First-principles data

formula & space group & system & method & calculated energy band gap [eV] & experiment \\
\hline
C & Fd-3m & +2.25% shear strain between [001] and [110] & DFT-LDA & 4.1 & unstrained C (diamond, Fd-3m): band gap 5.45 eV \\
ordered Mg0.6Zn0.4O & I4/mmm & +5.4% shear strain between [001] and [100] & B3LYP & 4.4 & - \\
Ti3Ir2Pt & P4/mmm & +2.4% biaxial strain in the (001) plane & DFT (PBEsol) & 0.0 & - \\
YSnN2 & R-3m & - & MS-PBEl & 0.0 & - \\
CaIn2O4 & Fd-3m & -3.6% biaxial strain in the (001) plane & DD-RSH-CAM & 5.0 & unstrained CaIn2O4 (orthorhombic, Pnma): band gap 3.88 eV (powder, diffuse reflectance) \\
PbCdSSe & P3m1 & on the lattice of PbHgSSe & WC & 1.3 & - \\
shirokshinite (KNaMg2Si4O10F2) & - & -4.5% uniaxial strain along [100], other dimensions held & HSEsol & 7.3 & - \\
Al5P2As3 & I-4m2 & +1% biaxial strain in the (110) plane & DFT-LDA & 1.3 & - \\
PbTi2O5 & Pmmn & at 3 GPa & evGW0@PBEsol & 4.4 & - \\
ScZrSnC & P-3m1 & - & r2SCAN-L & 0.0 & - \\
Cs2MgIBr3 & Immm & - & evGW0@r2SCAN & 6.0 & - \\
Cr8Al3B & P422 & - & HSE06 hybrid DFT & 0.0 & - \\